DFT results

Within DFT (PBEsol), ordered Hg0.5Cd0.5Se0.5Te0.5 (Pmm2) (remark: doubtful) is found to have an isotropically averaged linear thermal expansion coefficient (TEC) at room temperature of 4.016 ppm/K.
Within PET-OMAD-S (machine-learned potential), ordered Ta0.5Nb0.5C (P4/mmm) is found to have a stiffness matrix element C44 of 100.3 GPa, a Poisson's ratio from the Hill-averaged bulk and shear moduli of 0.289, a polycrystalline P-wave velocity of 6.525 km s⁻¹, a transverse elastic wave velocity in the polycrystal of 3.556 km s⁻¹ and a Debye temperature from elastic wave velocities of 531.3 K.
PdPt3 (Pm-3m) was studied in rSCAN (remark: doubtful: it includes the strain energy of another functional's geometry), where its heat of formation equals -0.03 eV/atom.
Within PET-OMAD-S (machine-learned potential), InLi2Pt (F-43m) is found to have a bulk modulus B of 78 GPa.
Within DFT (PBEsol), wurtzite OZn (P6_3mc) (+1.2% biaxial strain in the (0001) plane) is found to have an atomic volume of 11.9 Å³ per atom. Measurements on unstrained OZn (P63mc) find a volume of 11.90 Å³/atom (298 K, diffraction).
Within PET-OMat-S (machine-learned potential), PtZn (P-6m2) is found to have a frequency of the lowest Γ-point optical mode (negative values denote imaginary frequencies) of 108.6 cm⁻¹.
Al2CuRh (P3m1) was studied in DFT (PBE), where its mean Fermi velocity ⟨vF⟩ equals 5.633 10⁵ m/s.
Within DFT (PBEsol), PtSiW (F-43m) is found to have a mean density of states in a window of roughly ±0.2 eV centred on EF of 1.155 states/eV per atom, a mean Fermi velocity ⟨vF⟩ of 2.877 10⁵ m/s, a stiffness matrix element C11 of 209.9 GPa, a stiffness matrix element C12 of 221.7 GPa and a stiffness matrix element C44 of -12.65 GPa.
AuCu3-type LuPt3 was studied in r2SCAN meta-GGA (remark: doubtful), where its mean Fermi velocity ⟨vF⟩ equals 4.136 10⁵ m/s.
Within GW (G0W0@PBE), SiO2 (Cc) is found to have a computed band gap of 8.82 eV. When SiO2 (amorphous, fused silica) is measured, the band gap is 8.9 eV.
NaTl-type InNa (+2.4% biaxial strain in the (001) plane) was studied in DFT (PBEsol) (remark: without LO-TO splitting), where its highest Γ-point phonon frequency equals 170 cm⁻¹.
Within PET-OMAD-S (machine-learned potential), TaWC (P3m1) is found to have a frequency of the lowest Γ-point optical mode (negative values denote imaginary frequencies) of 114.7 cm⁻¹.
AgCuSn (R3m) was studied in r2SCAN+SOC (remark: doubtful: it includes the strain energy of another functional's geometry), where its heat of formation equals 0.24 eV/atom.
Within DFT (PBEsol), AuCuAl2 (P3m1) is found to have a ρ of 8.629 g/cm^3, a mean nearest-neighbour (NN) spacing of 2.598 Å, a lattice parameter along the a axis of 2.893 Å, a c of 8.350 Å and a ⟨d⟩ from the Au site to its 12 NNs of 2.795 Å.
AlB2-type B2Sc (+1.6% biaxial strain in the (10-10) plane) was studied in DFT (PBEsol), where its c equals 3.539 Å, its ρ equals 3.646 g/cm^3, its mean nearest-neighbour (NN) spacing equals 2.040 Å, its minimum first-shell coordination distance d_min of B equals 1.798 Å, its first-shell B bond distance (max.) equals 1.826 Å and its (10-10) out-of-plane strain equals -0.367 %. In the lab, unstrained B2Sc (AlB2 type, P6/mmm) shows a density of 3.67 g/cm³ (298 K). In the lab, unstrained B2Sc (hexagonal, P6/mmm) shows a = 3.146, c = 3.518 Å.
Within rev-vdW-DF2, BN (P-6m2) (-1.5% biaxial strain in the (0001) plane) is found to have a lattice parameter along the a axis of 2.474 Å, a c of 6.489 Å, a ρ of 2.396 g/cm^3, a mean nearest-neighbour (NN) spacing of 1.428 Å, a minimum first-shell coordination distance d_min of B of 1.428 Å and a first-shell B bond distance (max.) of 1.428 Å. In the lab, unstrained BN (cubic, F-43m) shows a density of 3.48 g/cm³ (theoretical full density). In the lab, unstrained BN (α, hexagonal, P-6m2) shows a = 2.504, c = 6.661 Å.